First-principles data

PBEsol predicts that the point defect Ti<sub>Hf</sub> in HfNbC<sub>2</sub> (P4/mmm, #123) (1 in 8) has a substitution energy of 0.2 eV.

PET-OMat-S (machine-learned potential) gives Hf<sub>3</sub>Ru<sub>3</sub>BiAs<sub>2</sub> (P3, #143) a volume of 18 Å^3/atom.

r2SCAN gives SnSi<sub>2</sub>C<sub>3</sub> (Cmc2<sub>1</sub>, #36) an electron effective mass of 0.34 m_0.

PBE+D3(BJ) predicts that Pd5AlI2 (I4/mmm) has an enthalpy of formation of -0.5 eV/atom.

PBE predicts that the point defect Ga<sub>Ge</sub> (4-fold site) in CaBe<sub>2</sub>Ge<sub>2</sub> (P4/nmm, #129) (25% Ga) has a DOS within ~0.4 eV of E<sub>F</sub> of 0.174 states/eV per atom.

PBE+D3(BJ) predicts that BaMg<sub>2</sub>Tl (Fm-3m, #225) (remark: doubtful: it includes the strain energy of another functional's geometry) has an enthalpy of formation of -0.1 eV/atom.

PBEsol gives the (110) surface of rock-salt InN (Fm-3m, #225) (9.9 Å film) a vacuum work function of 4.4 eV.

PET-OMat-S (machine-learned potential) gives the (010) surface of BiSbSeTe<sub>2</sub> (Cm, #8) (8.5 Å film) a surface energy γ of 0.2 J/m².

PBE gives ScAlIn2O6 (R3) a volume of 12 Å^3/atom.

In experiments on SiO2 (phase not stated), the electron affinity is 0.9 eV. PBEsol gives the (001) surface of alpha-cristobalite SiO2 (P41212) (5.3 Å film) an electron affinity of 4.3 eV.

PBEsol gives the (110) surface of B2 TiRu (Pm-3m) (8.6 Å film) a DOS within ~0.2 eV of E<sub>F</sub> of 0.706 states/eV per atom.

r2SCAN predicts that the (10-10) surface of Sc<sub>2</sub>InN<sub>3</sub> (P-3m1, #164) (14.0 Å film) has an electron affinity of 3.3 eV.

SevenNet-l3i5 (machine-learned potential) predicts that O substituting for N in Ta6CN2 (P-31m) (1 in 6) has a substitution energy of 0.1 eV.

PBEsol gives the point defect V<sub>Zr</sub><sup>0</sup> in ZrWAlC (P-6m2, #187) (32-atom cell) an average displacement of first-nearest-neighbor atoms away from the defect site of -0.018 Å and a largest host-atom relaxation distance of 0.097 Å.

PET-OMat-S (machine-learned potential) predicts that Hf5ZrN6 (P-6m2) has a C<sub>44</sub> of 116.6 GPa and a Poisson's ratio from the Hill-averaged bulk and shear moduli of 0.249.

In experiments on bulk ZnGeN2 (Pna21), the band gap is 3.4 eV (direct). PBE+D3 predicts that the (11-20) surface of ZnGeN<sub>2</sub> (R3m, #160) (4.8 Å film) has a calculated smallest direct gap of 0.887 eV.

r2SCAN gives the (110) surface of marcasite FeTe<sub>2</sub> (Pnnm, #58) (11.9 Å film) (remark: doubtful: it includes the strain energy of another functional's geometry) a surface energy γ of 1.0 J/m².

PBE gives TiSnS<sub>4</sub> (Imma, #74) a volume of 22 Å^3/atom.

PBE gives the point defect V<sub>Cs</sub><sup>0</sup> (site 3 of 3) in CsMnCl<sub>3</sub> (R3m, #160) (30-atom cell) a total spin magnetic moment of the cell of 9 μ_B and a largest local spin magnetic moment μ<sub>spin</sub> of 4.652 μ_B.

In the lab, PtGe (Pnma) shows a volume of 16.08 Å³/atom (diffraction). PBEsol gives orthorhombic PtGe a volume of 16 Å^3/atom.

r²SCAN+rVV10 predicts that the point defect V<sub>P</sub><sup>0</sup> (site 2 of 7) in GaIn<sub>6</sub>P<sub>7</sub> (R3m, #160) (42-atom cell, from the pure elements) (remark: doubtful: it includes the strain energy of another functional's geometry) has a formation enthalpy of 2.7 eV.

LDA predicts that the (100) surface of YVAl6 (I4mm) (8.0 Å film) (remark: doubtful: it includes the strain energy of another functional's geometry) has a surface energy γ of 1.5 J/m².

LDA gives the point defect P<sub>S</sub> in SrS<sub>2</sub> (I4/mcm, #140) (1 in 16) (remark: doubtful: it includes the strain energy of another functional's geometry) a substitution energy of 2.1 eV.

AM05 predicts that the (100) surface of trirutile FeTa<sub>2</sub>O<sub>6</sub> (7.2 Å film) has a vacuum work function of 4.9 eV.